First-principles data

At the DFT (PBEsol) level, KCdSb(1 0 0) (P4/nmm, tetragonal) (t_film = 19.2 Å) shows an EA of 3.0 eV.
According to DFT (PBEsol), a (0001) film of Si3N4 (about 7 Å thick) has an EA of 3.9 eV.
Measurements on SnSe (orthorhombic (GeS-type, Pnma)) find an electron affinity of 4.03 eV ((100) face, photoemission plus optical absorption). At the WC level, a 2D sheet of α-tin(II) selenide (Pnma, orthorhombic) (1 ML) (remark: doubtful: the k-points may have missed a band edge, or a crossing of bands) shows an EA of 3.5 eV.
According to DFT (PBE), CdZn4SSe4(1 0 0) (Imm2, orthorhombic) (t_film = 6.1 Å) has an EA of 3.9 eV.
At the HSE06 hybrid DFT level, the (11-20) surface of Y2ScAlN4 (R3m) (8.2 Å film) shows an EA of 2.0 eV.
According to PBE+D2, a 2D sheet of rhombohedral chromium trichloride (1 ML) has an EA of 4.8 eV.
According to PBE+D3, monoclinic GaAlO3(1 0 0) (t_film = 17.5 Å) has an EA of 3.7 eV.
At the DFT (PBE) level, γ-tellurium(IV) oxide(0 1 0) (P212121, orthorhombic) (t_film = 10.2 Å) shows an EA of 2.9 eV.